Q: What does r²SCAN give for ScTaPt2Ga2 (space group Pmc21)?
A: The density of states within about 0.4 eV of the Fermi level is 0.591 states/eV per atom.

Q: What does HSE06@PBE give for an isolated sheet of CaCl2?
A: The computed band gap is 7.6 eV.

Q: What does GGA-PBE give for AuCuIn (space group Cmcm)?
A: The density of states within about 0.2 eV of the Fermi level is 0.277 states/eV per atom.

Q: What does optB88-vdW give for Pt5S4 (space group P21/c) (remark: doubtful: it includes the strain energy of another functional's geometry)?
A: The formation energy is -0.4 eV/atom.

Task: estimate the r²SCAN result for NbWO4 (space group I-4m2) (+1.6% biaxial strain in the (001) plane).
Answer: strain normal to the (001) plane -0.388 %

Q: What does SevenNet-0 (machine-learned potential) give for κ-Co3AlC?
A: The shear modulus (Hill average) is 80.94 GPa, the Young's modulus (Hill average) is 216.9 GPa, the elastic constant C11 is 354.9 GPa, the elastic constant C12 is 161.8 GPa, the elastic constant C44 is 71.95 GPa and the Poisson's ratio (Hill average) is 0.340.

Task: estimate the GGA-PBE result for Zn3Ga (space group Immm) (-1% biaxial strain in the (001) plane) (remark: doubtful).
Answer: energy relative to the unstrained cell 1.339 meV/atom

Q: What does GGA-PBEsol give for TaRuIrCo (space group Pmmm)?
A: The lattice constant a is 3.761 Å, the lattice constant b is 3.772 Å, the lattice constant c is 3.823 Å, the density is 16.33 g/cm³ and the mean distance to the nearest neighbour is 2.663 Å.

Q: What does HSE give for ordered In0.75Al0.25P (space group Pmm2)?
A: The computed band gap is 1.6 eV.
When In0.75Al0.25P (alloy, P63mc) is measured, the band gap is 2.05 eV (nanostructure, 300 K, cathodoluminescence).

Q: What does MACE-MPA-0 (machine-learned potential) give for ordered Hf0.5Ti0.5B2 (space group P6/mmm) (+2.4% uniaxial strain along [0001]) (remark: without LO-TO splitting)?
A: The highest zone-center phonon is 789 cm-1.

Q: What does GGA-PBEsol give for TaP2 (space group C2/m)?
A: The volume is 16 Å³/atom.

Task: estimate the GGA-PBE result for W4MoCAs4 (space group P3m1).
Answer: density of states within about 0.2 eV of the Fermi level 0.488 states/eV per atom